Calculated properties

Ag2 I3 O11 V1 (No. 61) / r²SCAN+D4 / volume per atom: 14.0 Å^3/atom
c-Si / r²SCAN+D3 / low-frequency dielectric constant: 11.7; vs experiment: static permittivity = 11.9 (DC)
Cu1 La1 O1 S1 (No. 129) / LDA / cell parameter a: 3.899 angstrom / unit-cell edge length c: 8.299 angstrom; vs experiment: a = 3.996, c = 8.517 Å (diffraction)
hexagonal perovskite Ba3MgSb2O9 / revPBE+D3 / ΔE_f: -2.31 eV per atom
CuSe3Br (Pmna) / vdW-DF3-opt2 / volume per atom: 24.6 Å^3/atom; vs experiment: volume = 24.80 Å³/atom (diffraction)
Co3 Lu1 (No. 166) / r²SCAN+D4 / cell parameter a: 4.952 angstrom / unit-cell edge length c: 23.547 angstrom; vs experiment: a = 4.955, c = 24.101 Å (PuNi3 type, X-ray diffraction)
chalcopyrite CuAlS2 / SCAN / incompressibility: 90 GPa; vs experiment: bulk modulus = 94 GPa (chalcopyrite)
eta-TiNi3 (No. 194) / LAK / shear modulus of a randomly oriented polycrystal: 98.3 GPa / Young's modulus of a randomly oriented polycrystal: 253 GPa / isotropic Poisson's ratio: 0.287 / C11: 341 GPa / C12: 140 GPa / C13: 107 GPa
Rh1 Sn2 (No. 140) / vdW-DF2 / volume per atom: 22.8 Å^3/atom; vs experiment: volume = 19.25 Å³/atom (diffraction)
YAB (YAl3(BO3)4) (No. 155) / MS2 / longitudinal acoustic velocity (v_L): 9.26 km s⁻¹ / shear-wave speed: 4.88 km s⁻¹ / Θ_D: 771 K; vs experiment: Debye temperature = 820 K (calorimetric, approximate, from specific heat at 1.5-25 K)
cubic CoSe2 / RPBE / volume per atom: 17.2 Å^3/atom; vs experiment: volume = 16.76 Å³/atom (diffraction)
ErBiW2O9 (Pnma) / HSE06 (remark: 4f levels left out) / theoretical smallest direct gap: 4.41 eV
Os (No. 194) / vdW-DF-cx / volume per atom: 14.0 Å^3/atom; vs experiment: volume = 13.99 Å³/atom (diffraction)
Al1 Ni2 Zr1 (No. 225) / vdW-DF3-opt2 / cell parameter a: 6.090 angstrom; vs experiment: a = 6.12 Å
MgO (Fm-3m) / optB86b-vdW / incompressibility: 156 GPa; vs experiment: bulk modulus = 159.9 GPa (periclase, single crystal, 298 K, isothermal, ultrasonic interferometry)
Y3Ga5O12 (Ia-3d) / revPBE (remark: of the electrons alone, at long wavelengths) / refractive index n: 2.04 / birefringence: 0.000; vs experiment: refractive index = 1.93 (single crystal, at 633 nm)